Simulation summary

- Nb2 P3 Ta1 (Cm, No. 8): MACE-MPA-0+D3(BJ) (machine-learned potential) (remark: without LO-TO splitting) highest-frequency Γ mode without LO–TO splitting 346 1/cm
- GaInSiGeO7 (P1): MACE-MPA-0 (machine-learned potential) (remark: without LO-TO splitting) highest-frequency Γ mode without LO–TO splitting 1001 1/cm
- molybdic anhydride-II: r2SCAN+rVV10 (remark: without LO-TO splitting) highest-frequency Γ mode without LO–TO splitting 1048 1/cm; vs measured: MoO3 (Pnma): highest zone-centre phonon 1004 cm⁻¹ (298 K, b_u Mo-O1 stretch, infrared spectroscopy)
- B2 ruthenium monoaluminide (Pm-3m, No. 221), biaxially strained by +2.4% in the (001) plane: MACE-MPA-0 (machine-learned potential) (remark: without LO-TO splitting) highest-frequency Γ mode without LO–TO splitting 265 1/cm
- boron nitride (Fmm2, No. 42), +2.4% uniaxial strain parallel to [100]: rev-vdW-DF2 (remark: without LO-TO splitting) highest-frequency Γ mode without LO–TO splitting 1311 1/cm; vs measured: unstrained BN (hexagonal, AA' stacking, P63/mmc): highest zone-centre phonon 1367 cm⁻¹ (infrared spectroscopy)
- Pd4GeSi3 (R3): SevenNet-0 (machine-learned potential) (remark: without LO-TO splitting) highest-frequency Γ mode without LO–TO splitting 322 1/cm
- ordered Mg0.5Zn0.5O (R-3m, No. 166), biaxially strained by -1% in the (0001) plane: rigid-ion Morse (force field) (remark: without LO-TO splitting) highest-frequency Γ mode without LO–TO splitting 717 1/cm
- Sc2PbSnO6 (P4/mmm): MACE-MPA-0 (machine-learned potential) (remark: without LO-TO splitting) highest-frequency Γ mode without LO–TO splitting 660 1/cm
- Nb1 W3 (Pm-3m, No. 221): PBE (remark: without LO-TO splitting) highest-frequency Γ mode without LO–TO splitting 222 1/cm
- Co1 Ti1 (Pm-3m, No. 221), biaxially strained by +1.5% in the (001) plane: MEAM (force field) (remark: without LO-TO splitting) highest-frequency Γ mode without LO–TO splitting 302 1/cm
- K1 O6 Sc1 Zr2 (P4/mmm, No. 123): MACE-MPA-0 (machine-learned potential) (remark: without LO-TO splitting) highest-frequency Γ mode without LO–TO splitting 827 1/cm
- Hf2GeSn (P3m1): PET-OMat-S (machine-learned potential) (remark: without LO-TO splitting) highest-frequency Γ mode without LO–TO splitting 179 1/cm
- Pb1 S1 Sn1 Te1 (Pmm2, No. 25): LDA (remark: without LO-TO splitting) highest-frequency Γ mode without LO–TO splitting 174 1/cm
- KLiTa2O6 (R32): SevenNet-l3i5 (machine-learned potential) (remark: without LO-TO splitting) highest-frequency Γ mode without LO–TO splitting 900 1/cm
- Ag1 Al1 Cu2 (Fm-3m, No. 225): PBEsol (remark: without LO-TO splitting) highest-frequency Γ mode without LO–TO splitting 248 1/cm
- Cd1 Y1 (Pm-3m, No. 221): MACE-MPA-0 (machine-learned potential) (remark: without LO-TO splitting) highest-frequency Γ mode without LO–TO splitting 115 1/cm